First-principles data

TaWC₂ (Imm2)
functional: HISS
volume per atom: 11 Å³ per atom

Ni₄In₃Sn₃ (P2/c)
functional: HSE06
volume per atom: 18 Å³ per atom

CoReS4 (Cmmm)
functional: PET-OMat-S (machine-learned potential)
volume per atom: 17 Å³ per atom

GaAlS₃ (Cmc2₁), (010) in-plane biaxial strain of -2.25%
functional: r2SCAN+D3(BJ)
volume per atom: 19 Å³ per atom

InSbTe₂ (P4/mmm)
functional: GAM
volume per atom: 34 Å³ per atom

NaMg4PAs2 (P4/mmm)
functional: PBEsol
volume per atom: 23 Å³ per atom

L12 TiPd₃ (Pm-3m), (111) in-plane biaxial strain of -1%
functional: MACE-MPA-0 (machine-learned potential)
volume per atom: 15 Å³ per atom
expt.: unstrained TiPd3 (Pm-3m): volume 13.94 Å³/atom (diffraction)

PtPd₂Zn₆ (C2/m), (001) in-plane biaxial strain of -1.5%
functional: HISS
volume per atom: 14 Å³ per atom

Ti₃V₃MoCo (R-3)
functional: r2SCAN+rVV10
volume per atom: 14 Å³ per atom

NiRhPdGa (F-43m)
functional: PET-OMat-S (machine-learned potential)
volume per atom: 14 Å³ per atom

Sr3MoS6 (C2/m)
functional: SevenNet-0 (machine-learned potential)
remark: doubtful: it relaxed to a cell whose proportions differ from the given one's by over 8%
volume per atom: 26 Å³ per atom

BaZnBiH (P3m1)
functional: PET-OMat-S (machine-learned potential)
volume per atom: 25 Å³ per atom

Sn₂ZrS₄Te₂ (P-3m1), P = 2 GPa
functional: LDA
volume per atom: 23 Å³ per atom

Cd₅Hg₂S₇ (R3m)
functional: PBEsol
volume per atom: 25 Å³ per atom

TaTiNb4Ge4 (P4/m)
functional: PET-MAD-S 1.6 (machine-learned potential)
volume per atom: 17 Å³ per atom

InGa₃Te₂Se₂ (Cm)
functional: rev-vdW-DF2
volume per atom: 29 Å³ per atom

θ-TaN (P-6m2), (10-10) in-plane biaxial strain of -3.6%
functional: MACE-MPA-0 (machine-learned potential)
volume per atom: 10 Å³ per atom
expt.: unstrained TaN (P-6m2): volume 10.78 Å³/atom (diffraction)

CoPb (C2/m)
functional: r2SCAN+rVV10
volume per atom: 18 Å³ per atom

Zr2NbS3Te3 (P3m1)
functional: r2SCAN+D3(BJ)
volume per atom: 25 Å³ per atom

C₂₆H₁₂S₈ (P-1), P = 1 GPa
functional: SevenNet-l3i5+D3(BJ) (machine-learned potential)
volume per atom: 11 Å³ per atom
expt.: C26H12S8 (P-1) at ambient pressure: volume 12.85 Å³/atom (113 K, diffraction)

Cs₂AgCuTe₂ (P-6m2)
functional: mBEEF
volume per atom: 37 Å³ per atom

Ga3PAs2 (C2/c)
functional: PBEsol
volume per atom: 18 Å³ per atom

CsNa₂TaSe₃O (Cm), P = 2 GPa
functional: PET-OMat-S (machine-learned potential)
volume per atom: 27 Å³ per atom

Zr₆CrAs₂ (P-62m), P = 20 GPa
functional: PBEsol
volume per atom: 17 Å³ per atom

TaP (I4₁md), +1.6% uniaxial deformation along [110]
functional: PBEsol
volume per atom: 16 Å³ per atom

CaPdSn2 (Cmcm), at 4 GPa
functional: r2SCAN
volume per atom: 22 Å³ per atom

Ti₄CuNi (P4/mmm), P = 2 GPa
functional: HSE06
volume per atom: 15 Å³ per atom

Fe₆C₃N₂ (R-3m), P = 6 GPa
functional: PBEsol
volume per atom: 9 Å³ per atom

Kr (Im-3m)
functional: r2SCAN+D3(BJ)
remark: doubtful: two programs disagree under rVV10
volume per atom: 47 Å³ per atom

WPt₃Se₈ (C2/m)
functional: rev-vdW-DF2
volume per atom: 21 Å³ per atom

Ba2Pd6GeAs (R-3m)
functional: PET-OMat-S (machine-learned potential)
volume per atom: 22 Å³ per atom

eta-AuSn₄ (Ccce), relaxed from Aea2
functional: r2SCAN
volume per atom: 26 Å³ per atom
expt.: AuSn4 (Aea2): volume 24.84 Å³/atom (diffraction)